Experimentally, CrAs (zincblende, F-43m) has a saturation moment per atom of 1.5 μB (film, 300 K, epitaxial on GaAs(001), field in plane, SQUID magnetometry). revTPSS gives orthorhombic CrAs (remark: in its own antiferromagnetic order) a net magnetic moment of 0.00 μB per atom.
vdW-DF-cx predicts that Heusler Ni₂VSn (Fm3̄m) (remark: in its own antiferromagnetic order) has a net magnetic moment of 0.00 μB per atom.
SCAN gives α-Ce₃Al a net magnetic moment of 1.02 μB per atom.
HSEsol predicts that Fe₂BP₃O₁₂ (P6₃/m) (remark: in its own antiferromagnetic order) has a net magnetic moment of 0.00 μB per atom.
Measurements on Ni3Al (Pm-3m) find a saturation moment per atom of 0.0563 μB (magnetization measurement). revPBE+D3 predicts that gamma′-Ni₃Al (Pm3̄m) has a net magnetic moment of 0.18 μB per atom.
rev-vdW-DF2 gives Pt₂B (P6₃/mmc) a net magnetic moment of 0.00 μB per atom.
r2SCANh predicts that Gd(NO₃)(OH)₂ (P2₁) (remark: in its own antiferromagnetic order) has a net magnetic moment of 0.00 μB per atom.
r2SCAN+D4 predicts that hexagonal CuS has a net magnetic moment of 0.00 μB per atom.
vdW-DF-cx predicts that CeSn₃ (Pm3̄m) has a net magnetic moment of 0.15 μB per atom.
DFT-PBEsol predicts that BaFeSi4O10 (P4/ncc) (remark: in its own antiferromagnetic order) has a net magnetic moment of 0.00 μB per atom.
DFT-r2SCAN gives GdScS₃ (Pnma) (remark: in its own antiferromagnetic order) a net magnetic moment of 0.00 μB per atom.
r2SCAN+rVV10 gives FeOCl (Pmmn) (remark: in its own antiferromagnetic order) a net magnetic moment of 0.00 μB per atom.
r2SCANh gives EuCdGeS₄ (Ama2) (remark: in its own antiferromagnetic order) a net magnetic moment of 0.00 μB per atom.
As measured, GdPd3 (Pm-3m) has a saturation moment per atom of 1.75 μB (cubic AuCu3 type, 1.8 K, isothermal magnetisation). HSEsol predicts that GdPd3 (Pm-3m) has a net magnetic moment of 1.77 μB per atom.
BLYP predicts that gamma-Ni₃₁Si₁₂ has a net magnetic moment of 0.00 μB per atom.
r2SCAN0 predicts that Pb₂MnO₄ (P4̄2₁c) (remark: in its own antiferromagnetic order) has a net magnetic moment of 0.00 μB per atom.
r2SCANh predicts that K₃Cr₂P₃S₁₂ (P2₁/c) (remark: in its own antiferromagnetic order) has a net magnetic moment of 0.00 μB per atom.
revPBE+D3 gives GdB6 (Pm-3m) (remark: in its own antiferromagnetic order) a net magnetic moment of 0.00 μB per atom.
r2SCAN0 predicts that Mn₂ZnAs₂ (P3̄m1) (remark: in its own antiferromagnetic order) has a net magnetic moment of 0.00 μB per atom.
optB88-vdW gives hexagonal Laves phase TaFe₂ a net magnetic moment of 0.15 μB per atom.
DFT-HSE06 predicts that Cs-I has a net magnetic moment of 0.00 μB per atom.
BLYP gives ferberite (FeWO₄) (P2/c) (remark: in its own antiferromagnetic order) a net magnetic moment of 0.00 μB per atom.
As measured, YMnO3 (hexagonal, P63cm) has a saturation moment per atom of 0.04 μB (in a saturating field, average per Mn over oxygen-deficient strained film on Al2O3 with coexisting ferromagnetic and antiferromagnetic regions, SQUID magnetometry). r2SCAN+rVV10 gives h-YMnO₃ (P6₃cm) a net magnetic moment of 0.27 μB per atom.
DFT-PBE predicts that ordered scheelite-type Bi₃FeMo₂O₁₂ (remark: in its own antiferromagnetic order) has a net magnetic moment of 0.00 μB per atom.